First-principles data

| Compound | Symmetry | System | Functional | Remark | Result | experimental value |
|---|---|---|---|---|---|---|
| Sr2GaSi | C2 | - | DFT-r2SCAN | - | lattice parameter a 4.723 Å; b 11.79 Å; c-axis lattice parameter 4.228 Å; density ρ 3.853 g/cm3; average nearest-neighbor distance ⟨d_NN⟩ 2.937 Å; mean Ga–neighbor distance (2 nearest neighbors) 2.576 Å | - |
| SiC | P-6m2, no. 187 | at 2 gigapascals | rev-vdW-DF2 | - | volume per atom 13.1 A^3/atom | SiC (R3m) at ambient pressure: volume = 10.33 Å³/atom (diffraction) |
| CaHe2TiF6 | Fm-3m, no. 225 | - | r2SCAN+D3(BJ) | - | computed E_gap 5.40 eV | - |
| Hg6S3Se2Te | R3m, no. 160 | - | DFT-PBEsol | - | volume per atom 27.9 A^3/atom | - |
| Bi2S2Se | R-3m | -0.8% uniaxial strain along [1-100] | CAM-B3LYP | - | computed direct gap E_g,dir 4.216 eV | - |
| LaRuCoB2 | I-4m2, no. 119 | - | mBEEF | - | volume per atom 14.4 A^3/atom | - |
| Zr2SiPTe2 | P-4m2 | - | HSE06+D3(BJ) | - | elastic stiffness constant C33 68.22 GPa; elastic stiffness constant C44 47.78 GPa; ν (Hill average) 0.197 | - |
| BeLiVO4 | I-4, no. 82 | biaxially strained by +0.75% in the (100) plane | SevenNet-0 (machine-learned potential) | - | volume per atom 11.8 A^3/atom | - |
| Ni6InSn | P-6m2 | - | DFT-HSE06 | - | electronic DOS in a window of about ±0.2 eV centered on the Fermi energy 0.379 states/eV per atom | - |
| ZnCd2SSe2 | P3m1, no. 156 | - | PET-MAD-S 1.6 (machine-learned potential) | without LO-TO splitting | maximum zone-center phonon frequency (no LO-TO splitting) 232 cm-1 | - |
| MoTa4NbC6 | P3m1, no. 156 | - | rSCAN | - | enthalpy of formation -0.60 eV/atom | - |
| vacancy-ordered double perovskite Cs2PdI6 | - | - | DFT-PBEsol | - | volume per atom 38.8 A^3/atom | - |
| ZrIn2Ga | I4/mmm, no. 139 | - | DFT (LDA) | - | Debye temperature (elastic) 347.6 K | - |
| Ca2CdAl7 | P4mm, no. 99 | - | DFT-PBEsol | - | bulk modulus K 59 GPa | - |
| Na2AgBi | Cmcm | - | GW (G0W0@r2SCAN) | - | computed direct gap E_g,dir 0.958 eV | - |
| ZrSn2S3Se3 | P3m1, no. 156 | - | HSE06+D3(BJ) | - | enthalpy of formation -0.91 eV/atom | - |
| ordered InGa0.5Al0.5O3 | P-6m2, no. 187 | - | DFT (LDA) | doubtful: it includes the strain energy of another functional's geometry | enthalpy of formation -2.32 eV/atom | - |
| ordered InAs0.2Sb0.8 | Cm, no. 8 | - | DFT-PBEsol | - | lowest ω_opt(Γ) (< 0 if imaginary) 36.11 cm-1 | - |
| NbTa2C2 | R-3m, no. 166 | with the lattice vectors of NbV2C2 | DFT-PBEsol | without LO-TO splitting | maximum zone-center phonon frequency (no LO-TO splitting) 782 cm-1 | - |
| Ca4Pt2FeNiN2 | I4/mmm | -1.6% biaxial strain in the (001) plane | DFT-r2SCAN | - | lowest ω_opt(Γ) (< 0 if imaginary) 33.62 cm-1 | - |
| MgCdGe2As4 | I-4 | at 1 GPa | DFT-HSE06 | - | volume per atom 24.6 A^3/atom | - |
| MgY2ScP | P4/mmm | - | DFT-PBEsol | - | volume per atom 27.4 A^3/atom | - |
| Ru5Al3 | P-6m2, no. 187 | - | PET-OMAD-S (machine-learned potential) | - | enthalpy of formation -0.05 eV/atom | - |
| MgYAu2Zn2 | P-3m1, no. 164 | - | mBEEF | - | electronic DOS in a window of about ±0.2 eV centered on the Fermi energy 0.404 states/eV per atom | - |
| BePb2Sn3Te6 | C2/m | - | DFT-r2SCAN | - | enthalpy of formation -0.25 eV/atom | - |
| Ru2Rh | I4/mmm | - | RPA@r2SCAN | - | enthalpy of formation 0.05 eV/atom | - |
| NiAl4Ga | P4/mmm, no. 123 | with the lattice vectors of NiAl4Si | DFT (LDA) | without LO-TO splitting | maximum zone-center phonon frequency (no LO-TO splitting) 351 cm-1 | - |
| 3C-AlN | - | uniaxial strain ∥ [111]: +0.75% | MEAM (force field) | - | volume per atom 10.4 A^3/atom | unstrained AlN (P63mc): volume = 10.43 Å³/atom (diffraction) |
| cubic CaZrO3 | Pm-3m, no. 221 | - | DFT-HSE06 | - | volume per atom 13.8 A^3/atom | volume = 12.99 Å³/atom (diffraction) |
| Ti4SnC2Se | P-6m2 | - | optB86b-vdW | - | electronic DOS in a window of about ±0.2 eV centered on the Fermi energy 0.456 states/eV per atom | - |
| C2Br4S2 | P21/c | - | GW (G0W0@PBEsol) | - | computed direct gap E_g,dir 3.972 eV | - |
| ordered Ga0.25Al0.75As0.75Sb0.25 | R3m, no. 160 | - | PET-OMat-S (machine-learned potential) | - | enthalpy of formation -0.34 eV/atom | - |